Calculated properties

We ran r2SCAN+rVV10 on cesium praseodymium cadmium telluride (CsPrCdTe3) [#63] and found that its volume per atom is 38.7 Å³/atom. As measured, it has a volume of 38.59 Å³/atom (293 K, diffraction). When the Sc-Pt compound Sc5Pt3 [#193] is calculated with r²SCAN, the volume per atom is 19.4 Å³/atom. We ran r²SCAN on indium protactinium fluoride (InPaF6) [#148] and found that its volume per atom is 20.3 Å³/atom. We ran GGA-PBE on scandium cobalt silicide (ScCoSi3) [#65] and found that its volume per atom is 15.3 Å³/atom. We ran r²SCAN on sodium copper sulfide (Na3Cu7S7) [#187] and found that its volume per atom is 17.2 Å³/atom. We ran r²SCAN on the Rh-Ti-Al compound Rh2TiAl [#123] and found that its volume per atom is 14.1 Å³/atom. When potassium platinum bromide (K2PtBr6) [#128] is calculated with GGA-PBE, the volume per atom is 32.8 Å³/atom. In experiments on K2PtBr6 (Fm-3m), the volume is 30.80 Å³/atom (diffraction). When cubic PbVO3 [Pm-3m] is calculated with GGA-PBE, the volume per atom is 11.8 Å³/atom. Measurements on PbVO3 (P4mm) find a volume of 13.53 Å³/atom (300 K, diffraction). When K2InBrF4 [#123] is calculated with r²SCAN, the volume per atom is 17.6 Å³/atom. We ran r²SCAN on BaSrLu2O5 [Cmcm] and found that its volume per atom is 15.6 Å³/atom. When bismuth copper cobalt oxide (Bi4CuCoO8) [#81] is calculated with r2SCAN+U, the volume per atom is 15.6 Å³/atom. When barium calcium aluminum germanide (Ba2CaAl3Ge3) [#194] is calculated with r²SCAN, the volume per atom is 26.5 Å³/atom. We ran r2SCAN+rVV10 on mercury molybdenum oxide (HgMoO4) [#15] and found that its volume per atom is 13.4 Å³/atom. In the lab, HgMoO4 (C2/c) shows a volume of 13.58 Å³/atom (diffraction). When BeSiO3 [#167] is calculated with GGA-PBE, the volume per atom is 7.5 Å³/atom. We ran r²SCAN on lanthanum iron silicide (LaFe4Si12) [#204] and found that its volume per atom is 16.8 Å³/atom. We ran GGA-PBE on AlB2-type MgB2 [#191] and found that its volume per atom is 9.6 Å³/atom. Experiment gives MgB2 (P6/mmm) a volume of 9.68 Å³/atom (diffraction).